Calculated properties

Within PET-OMat-S (machine-learned potential), Ta2Ru [#164] is found to have a formation energy of -0.28 eV/atom.

Ti2RhPtAl2 [P-6m2] was studied in MS-PBEl, where its volume equals 15.0 Å³/atom.

Within HSE12s+SOC, Hf2SiO [P63/mmc] is found to have a theoretical band gap of 0.00 eV.

Within SevenNet-l3i5 (machine-learned potential), YCuInAl4 [#123] (remark: without LO-TO splitting) is found to have a highest zone-center phonon frequency of 308 cm-1.

MgCu [#123] (lattice fixed to that of MgNi) was studied in HSE06, where its lowest optical phonon at the zone centre (negative if imaginary) equals 278.1 cm⁻¹.

Within HSE06, La4In2O [#139] is found to have an elastic constant C33 of 80.80 GPa, an elastic constant C44 of 21.18 GPa, a Poisson's ratio (Hill average) of 0.280, a longitudinal speed of sound in a polycrystal of 3.896 km/s, a transverse speed of sound in a polycrystal of 2.154 km/s and an elastic Debye temperature of 229.3 K.

Within HSE06, ceria (CeO2) (uniaxial [001] strain of +0.75%) is found to have a theoretical band gap of 3.48 eV. In experiments on unstrained CeO2 (fluorite, Fm-3m), the band gap is 3.2 eV (single crystal, UV-visible absorption).

AlAsSiS [P3m1] was studied in rVV10, where its volume equals 23.1 Å³/atom.

Within HSE12s+SOC, TaCoGe [#186] is found to have a theoretical band gap of 0.00 eV.

Within LDA, Mg2HgPb [#225] is found to have a lowest optical phonon at the zone centre (negative if imaginary) of 55.75 cm⁻¹.

FeCu3 [P4/mmm] was studied in PBEsol, where its net magnetic moment equals 0.00 μB/atom.

SrCaNCl [#160] was studied in HLE17, where its theoretical band gap equals 2.73 eV.

Within HSE06, Ba2Pb2P2O [I4/mmm] is found to have an elastic constant C44 of 21.64 GPa, a Poisson's ratio (Hill average) of 0.261, a longitudinal speed of sound in a polycrystal of 3.690 km/s, a transverse speed of sound in a polycrystal of 2.099 km/s and an elastic Debye temperature of 228.7 K.

LaAuGa2 [R-3m] (+3% biaxial strain in the (0001) plane) was studied in r2SCAN+SOC, where its volume equals 22.7 Å³/atom.

Within r2SCAN+rVV10, CoPtSe4 [P2/m] (-1.5% uniaxial strain along [010]) is found to have a longest distance from Co to its first shell of neighbours of 2.375 Å and a mean transverse strain of 0.502 %.

ordered SrS0.5Se0.5 [#123] ((110) plane strained biaxially by -1.5%) was studied in optB86b-vdW, where its energy relative to the unstrained cell equals 5.652 meV/atom and its mean in-plane stress, positive in tension equals -2.100 GPa.